DFT results

At the LAK level, orthorhombic Cs₂Ba₃(P₂O₇)₂ (P2₁2₁2₁) (with r2SCAN cell and atomic positions) shows a computed E_gap of 5.3 eV. At the r2SCAN0 level, defect chalcopyrite ZnGa₂Se₄ (I4̄) shows an E_form of -0.9 eV per atom. Experiment gives TbScO3 (Pnma) a = 5.723 Å (Pbnm b, on the paper's own axes). According to vdW-DF2, perovskite TbScO₃ has an a of 5.843 Å, a lattice parameter b of 8.097 Å and a c lattice constant of 5.551 Å. According to HSEsol, LiV3O8 (P21/m) has an a of 6.651 Å, a lattice parameter b of 3.524 Å, a c lattice constant of 11.612 Å and a unit-cell angle β of 104.88 °.